Computed values

| Formula | Space group | System | Functional | Remark | Result | experimental value |
|---|---|---|---|---|---|---|
| TiTaNbAl5 | #123 | - | PET-OMat-S (machine-learned potential) | - | Voigt–Reuss–Hill shear modulus 62.30 GPa; E_VRH 160.1 GPa; single-crystal elastic constant C11 169.9 GPa; single-crystal elastic constant C12 114.6 GPa; single-crystal elastic constant C13 92.47 GPa; single-crystal elastic constant C33 177.1 GPa | - |
| LaPdGe2Si | I4mm | - | r2SCAN | - | E_f -0.72 eV per atom | - |
| MgAg2SnTe4 | #82 | - | r2SCAN | without LO-TO splitting | maximum zone-center phonon frequency (no LO-TO splitting) 246 cm^-1 | - |
| NbMoGe2Si2 | #38 | - | SevenNet-l3i5 (machine-learned potential) | - | Voigt–Reuss–Hill shear modulus 84.49 GPa; E_VRH 218.9 GPa; νH 0.295; polycrystalline longitudinal sound velocity 6.337 km s⁻¹; transverse wave speed cT in a polycrystalline solid 3.416 km s⁻¹; Debye temperature from elastic constants 461.2 K | - |
| BiSbSe2Te | #8 | - | vdW-DF3-opt1 | - | E_f -0.28 eV per atom | - |
| H | Pa-3 | at 2 GPa | HSE06+D3 | doubtful: the pseudopotential, basis or grid may have caused an error | density 0.225 g/cc | H2 (hcp, P63/mmc) at ambient pressure: density 0.088 g/cm³ (4 K) |
| C54 TiGe2 | - | - | PBEsol | - | wavenumber of the lowest-lying optical phonon at the Brillouin zone centre (negative if imaginary) 95.91 cm^-1 | - |
| Ru5Rh3 | #38 | - | MACE-MPA-0 (machine-learned potential) | - | wavenumber of the lowest-lying optical phonon at the Brillouin zone centre (negative if imaginary) 113.6 cm^-1 | - |
| CsPdH3 | #194 | - | r2SCAN | - | wavenumber of the lowest-lying optical phonon at the Brillouin zone centre (negative if imaginary) -312.9 cm^-1 | - |
| Bi2GeTe4 | #12 | - | MACE-MPA-0 (machine-learned potential) | - | E_f -0.19 eV per atom | Bi2GeTe4 (R-3m): formation enthalpy -114 kJ/mol |
| In4Al2P3Sb3 | P3m1 | +1.6% uniaxial strain along [11-20] | MACE-MPA-0 (machine-learned potential) | without LO-TO splitting | maximum zone-center phonon frequency (no LO-TO splitting) 397 cm^-1 | - |
| Ga2S3 | #8 | - | optB88-vdW | doubtful: it includes the strain energy of another functional's geometry | E_f -0.79 eV per atom | Ga2S3 (Cc): formation enthalpy -122.8 kcal/mol, or -1.065 eV/atom (298 K) |
| 1T-CaI2 | - | - | HSE06+D3 | - | cell parameter a 4.517 Å; c lattice constant 7.164 Å; density 3.854 g/cc; nearest-neighbor distance averaged over all atoms 3.144 Å; average distance between I and its 3 nearest neighbours 3.144 Å | a = 4.48, c = 6.96 Å (diffraction), density 3956 kg/m³ (298 K) |
| ZrGeO4 | #65 | biaxially strained by +3% in the (001) plane | r2SCAN | - | total energy per atom referenced to zero strain 22.60 meV atom⁻¹; average of the two in-plane principal stresses (tension taken as positive) 10.28 GPa | - |
| Nb2SeS | Pmm2 | - | HSE06 | - | theoretical energy gap 0.00 eV | - |
| Ga2SeS | #160 | - | LDA | - | E_f -0.63 eV per atom | - |